Simulation summary

[r²SCAN] Y3Rh4P4 [No. 71]: shear modulus = 78.1 GPa, Young's modulus = 202 GPa, Poisson ratio = 0.29, density = 7.37 g/cm³, hydrostatic bulk modulus = 160 GPa, universal anisotropy index = 0.18
[r²SCAN] Mg5AuIn4 [No. 123]: shear modulus = 15.5 GPa, Young's modulus = 42.1 GPa, Poisson ratio = 0.36, density = 5.94 g/cm³, hydrostatic bulk modulus = 51.3 GPa, universal anisotropy index = 1.5
[r²SCAN] Ba7Ga10 [No. 166]: shear modulus = 24.3 GPa, Young's modulus = 58.7 GPa, Poisson ratio = 0.21, density = 5.58 g/cm³, hydrostatic bulk modulus = 33.3 GPa, universal anisotropy index = 0.09
[r²SCAN] Pd7BiTe2 [No. 139]: shear modulus = 19.0 GPa, Young's modulus = 54.2 GPa, Poisson ratio = 0.43, density = 10.6 g/cm³, hydrostatic bulk modulus = 122 GPa, universal anisotropy index = 3.7
[r²SCAN] Zn2SnS4 [No. 111]: shear modulus = 28.2 GPa, Young's modulus = 71.0 GPa, Poisson ratio = 0.26, density = 4.02 g/cm³, hydrostatic bulk modulus = 49.2 GPa, universal anisotropy index = 1.2
[r²SCAN] Y3RuAu2 [P4/mmm]: shear modulus = 38.7 GPa, Young's modulus = 103 GPa, Poisson ratio = 0.33, density = 9.65 g/cm³, hydrostatic bulk modulus = 102 GPa, universal anisotropy index = 0.03
[r²SCAN] Pr2SbO5F [No. 14]: shear modulus = 64.9 GPa, Young's modulus = 171 GPa, Poisson ratio = 0.32, density = 7.04 g/cm³, hydrostatic bulk modulus = 153 GPa, universal anisotropy index = 0.51
[r²SCAN] Cs2TiF6 (cesium hexafluorotitanate) [No. 164]: shear modulus = 12.3 GPa, Young's modulus = 31.8 GPa, Poisson ratio = 0.29, density = 4.28 g/cm³, hydrostatic bulk modulus = 24.9 GPa, universal anisotropy index = 0.61; vs expt.: density 4.1 g/cm³
[r²SCAN] YbPt [No. 62]: shear modulus = 36.6 GPa, Young's modulus = 97.3 GPa, Poisson ratio = 0.33, density = 14.1 g/cm³, hydrostatic bulk modulus = 92.9 GPa, universal anisotropy index = 0.61
[r²SCAN] SrRu2O6 [No. 162]: shear modulus = 43.0 GPa, Young's modulus = 113 GPa, Poisson ratio = 0.32, density = 5.17 g/cm³, hydrostatic bulk modulus = 91.9 GPa, universal anisotropy index = 1.0
[r²SCAN] La2RuRh3Sb4 [P-4m2]: shear modulus = 46.6 GPa, Young's modulus = 125 GPa, Poisson ratio = 0.34, density = 9.00 g/cm³, hydrostatic bulk modulus = 126 GPa, universal anisotropy index = 0.13
[r²SCAN+U] CoSO4 (cobalt(II) sulfate) [No. 63]: shear modulus = 43.6 GPa, Young's modulus = 111 GPa, Poisson ratio = 0.28, density = 3.84 g/cm³, hydrostatic bulk modulus = 76.8 GPa, universal anisotropy index = 0.42; vs expt.: density 3.86 g/cm³ (α, 298 K, crystallographic)
[r²SCAN] BaPtRhO6 [No. 149]: shear modulus = 35.0 GPa, Young's modulus = 94.0 GPa, Poisson ratio = 0.34, density = 6.47 g/cm³, hydrostatic bulk modulus = 93.4 GPa, universal anisotropy index = 0.83
[r²SCAN+rVV10] KBiP2Se6 [No. 4]: shear modulus = 11.3 GPa, Young's modulus = 28.9 GPa, Poisson ratio = 0.27, density = 4.82 g/cm³, hydrostatic bulk modulus = 21.2 GPa, universal anisotropy index = 0.58
[r²SCAN+rVV10] B2 potassium bromide: shear modulus = 11.9 GPa, Young's modulus = 30.1 GPa, Poisson ratio = 0.26, density = 3.25 g/cm³, hydrostatic bulk modulus = 21.1 GPa, universal anisotropy index = 1.2; vs expt.: bulk modulus 17 GPa (CsCl structure, high-pressure phase, equation-of-state fit extrapolated to zero pressure, high-pressure X-ray diffraction); KBr (Fm-3m): shear modulus 7.85 GPa, Poisson's ratio 0.276 (298 K, adiabatic, Hill average of single-crystal elastic constants, ultrasonic); KBr (cubic, Fm-3m): Young's modulus 26.9 GPa (single crystal); KBr (rocksalt, Fm-3m): density 2.75 g/cm³
[r²SCAN] Li4Ca2MgSi2N6 [No. 12]: shear modulus = 90.2 GPa, Young's modulus = 212 GPa, Poisson ratio = 0.18, density = 2.82 g/cm³, hydrostatic bulk modulus = 104 GPa, universal anisotropy index = 0.61